Simulation summary

When ScYSe3 (C2/m, no. 12) is calculated with r2SCAN+SOC, the r2SCAN+SOC band gap is 0.91 eV.

We ran r2SCAN+SOC on TaP4S6Cl5 (P-1, no. 2) and found that its r2SCAN+SOC band gap is 2.22 eV.

We ran r2SCAN+SOC on TiBaNa2O4 (I-42m, no. 121) and found that its r2SCAN+SOC band gap is 4.78 eV.

When C10H15NO2S (P21, no. 4) is calculated with r2SCAN+SOC, the r2SCAN+SOC band gap is 4.99 eV.

We ran r2SCAN+SOC on SrKCsI4 (I4mm, no. 107) and found that its r2SCAN+SOC band gap is 4.00 eV.

When calcium tetrafluoroborate (C2/m, no. 12) is calculated with r2SCAN+SOC, the r2SCAN+SOC band gap is 8.85 eV.

We ran r2SCAN+SOC on CaLaAuTe3 (P21/m) and found that its r2SCAN+SOC band gap is 0.54 eV.

We ran r2SCAN+SOC on lutetium tantalate (I41/a, no. 88) and found that its r2SCAN+SOC band gap is 4.83 eV.

When CsRbSeF6 (P3m1) is calculated with r2SCAN+SOC, the r2SCAN+SOC band gap is 4.58 eV.

When Ba2LaAg5S6 (C2/m) is calculated with r2SCAN+SOC, the r2SCAN+SOC band gap is 1.69 eV.

When AgYSrTeSe2 (Cmcm, no. 63) is calculated with r2SCAN+SOC, the r2SCAN+SOC band gap is 1.25 eV.

When tetragonal lead bismuth niobate is calculated with r2SCAN+SOC, the r2SCAN+SOC band gap is 1.65 eV. Measurements on PbBi2Nb2O9 (Cmc21) find an optical gap of 2.88 eV (at an unstated temperature, by diffuse reflectance, on a powder).

We ran r2SCAN+SOC on Tl2Hf(BO3)2 (R-3m) and found that its r2SCAN+SOC band gap is 3.77 eV.

When K2CdSn (Cmcm) is calculated with r2SCAN+SOC, the r2SCAN+SOC band gap is 0.18 eV.

When InNaSe2 (R-3m, no. 166) is calculated with r2SCAN+SOC, the r2SCAN+SOC band gap is 1.45 eV.

We ran r2SCAN+SOC on AcLiTeO5 (C2/c, no. 15) and found that its r2SCAN+SOC band gap is 3.44 eV.

When spinel mercury indium sulfide is calculated with r2SCAN+SOC, the r2SCAN+SOC band gap is 0.93 eV. In the lab, HgIn2S4 (Fd-3m) shows a band gap of 2.0 eV (spinel).

When Rb5AuSb2 (R-3m) is calculated with r2SCAN+SOC, the r2SCAN+SOC band gap is 1.21 eV.

When CsH2ICl8 (P-1, no. 2) is calculated with r2SCAN+SOC, the r2SCAN+SOC band gap is 2.29 eV.

We ran r2SCAN+SOC on Cd2PoSe (P-4m2, no. 115) and found that its r2SCAN+SOC band gap is 0.00 eV.

We ran r2SCAN+SOC on ordered Ag2Se0.5S0.5 (I41md, no. 109) and found that its r2SCAN+SOC band gap is 0.31 eV.

We ran r2SCAN+SOC on C13H11N3O2Os (P-1, no. 2) and found that its r2SCAN+SOC band gap is 2.29 eV.

When VCs2O4H (Cmc21, no. 36) is calculated with r2SCAN+SOC, the r2SCAN+SOC band gap is 4.04 eV.

When BiZnBa2P (P21/m, no. 11) is calculated with r2SCAN+SOC, the r2SCAN+SOC band gap is 0.42 eV.